[MACE-MPA-0 (machine-learned potential)] rhombohedral calcium titanium oxide (CaTiO3) (space group R-3): volume per atom = 12.4 Å³/atom; vs expt.: CaTiO3 (Pnma): volume 11.18 Å³/atom (298 K, diffraction)
[evGW0@r²SCAN] wurtzite-stannite Cu2ZnSiS4: calculated band gap = 2.46 eV; vs expt.: band gap 3.04 eV (orthorhombic, wurtzite-derived)
[optPBE-vdW] tetragonal manganese cobalt copper nitride (MnCo2CuN) (space group P4/mmm): density of electronic states g(E) within roughly 0.2 eV on either side of the Fermi level = 0.991 states/eV per atom, electron spin polarization in an energy window around E_F = -12.85 %, maximum local spin moment = 2.828 μ_B
[r2SCAN meta-GGA] tetragonal Cs2ZnSiTe4 (space group I-42m): volume per atom = 37.5 Å³/atom
[r2SCAN meta-GGA] tetragonal Y2TeSe (space group P4mm), cell parameters taken from In2TeSe: basal-plane ρλ = 16.27 10⁻¹⁶ Ω m², ρλ along the c-axis = 32.48 10⁻¹⁶ Ω m²
[HSE06 hybrid DFT] CuAl2-type AgIn2, (001) biaxial strain, ε = -2%: volume per atom = 22.4 Å³/atom; vs expt.: unstrained AgIn2 (I4/mcm): volume 22.17 Å³/atom (diffraction)
[HSE06 hybrid DFT] monoclinic Be2Sn2P3As (space group C2), under biaxial strain of +2.4% in the (001) plane, other dimensions fixed: calculated minimum vertical band gap = 1.668 eV
[r2SCAN meta-GGA] rhombohedral AgPdSn intermetallic (space group R-3m): formation energy per atom = -0.21 eV atom⁻¹
[DFT (PBEsol)] rhombohedral InGa3As2Sb2 (space group R3m), cell parameters taken from InAl3As2Sb2: lowest optical-branch frequency at the BZ center (negative for an imaginary mode) = 35.85 1/cm
[r²SCAN+rVV10] Cs2LiInI4 (space group P2/m): formation energy per atom = -1.48 eV atom⁻¹
[DFT (PBEsol)] tetragonal barium chromium nickel arsenide (BaCrNiAs2) (space group I-4m2), under biaxial strain of +3.6% in the (100) plane, other dimensions fixed: magnetization M = 0.40 μ_B/atom
[HSE06 hybrid DFT] tetragonal Sr2Mn3As2O2 (space group I-4m2), cell parameters taken from Ba2Mn3As2O2: magnetization M = 0.56 μ_B/atom
[r2SCAN meta-GGA] rhombohedral InAl3As2Sb2 (space group R3m), cell parameters taken from InAl3P2Sb2: mean nearest-neighbour distance = 2.507 Å, mean bond length between the As site and its 4 nearest neighbours = 2.521 Å
[DFT (PBEsol)] tetragonal K2HgSiSe4 (space group I-42m): formation energy per atom = -0.76 eV atom⁻¹
[DFT (PBEsol)] rhombohedral iridium palladium oxide (IrPdO2) (space group R-3m): compression modulus = 210 GPa
[r2SCAN meta-GGA] BaPt4O8 (space group R-3m): density ρ = 8.254 g/cc, mean nearest-neighbour distance = 2.090 Å, lattice parameter along the a axis = 6.408 Å, cell length c = 17.75 Å, mean bond length between the Pt site and its 6 nearest neighbours = 2.079 Å
[HSE06+BSE] trigonal AlBN2 (space group P3m1): index of refraction n at a wavelength of 589 nm accounting for electron-hole attraction = 2.270
[HISS] orthorhombic GeSi5C2 (space group Pmm2), +2.4% [100] uniaxial strain (remark: doubtful): calculated band gap = 0.56 eV
[DFT (PBEsol)] monoclinic copper lead oxide (Cu2PbO2) (space group C2/c): formation energy per atom = -0.69 eV atom⁻¹
[DFT (PBEsol)] tetragonal YSeF (space group P4/nmm): formation energy per atom = -2.45 eV atom⁻¹
[vdW-DF3-opt1] tetragonal AlB3N4 (space group P-4m2), -1.5% [110] uniaxial strain: volume per atom = 6.9 Å³/atom
[HSE06 hybrid DFT] Si2CGe (space group P3m1): density of electronic states g(E) within roughly 0.4 eV on either side of the Fermi level = 0.119 states/eV per atom
[DFT (PBEsol)] FeSi-type CoSi: G_Hill = 128.2 GPa, polycrystalline Young's modulus (Hill) = 326.9 GPa, C11 = 408.1 GPa, C12 = 158.9 GPa, C44 = 130.7 GPa, Poisson's ratio (Voigt–Reuss–Hill average) = 0.275; vs expt.: C11 354.3 GPa (single crystal, 6.5 K, sound velocities), C12 131.3 GPa (single crystal, 300 K), C44 115.9 GPa (single crystal, 300 K)
[HSE06 hybrid DFT] monoclinic Mg3HfZrTiN6 (space group C2) (remark: doubtful: it includes the strain energy of another functional's geometry): alloy formation enthalpy from the C2/m parent compounds Mg3HfTi2N6 and Mg3HfZr2N6 = 11.54 meV atom⁻¹